DFT results

monoclinic Hg2SO4 (space group P2/c) by HSE06+D3 -> calculated direct band gap 4.21 eV
γ-AgI by BLYP -> calculated direct band gap 1.30 eV; vs experiment: band gap = 2.8 eV (zincblende)
Sr2ZnSn2OS6 (space group P-421m) by HSE06 -> calculated direct band gap 3.26 eV; vs experiment: band gap = 3.52 eV (tetragonal)
1T-ZrSe2 (space group P-3m1) by r2SCANh -> calculated direct band gap 1.95 eV; vs experiment: smallest direct gap = 1.61 eV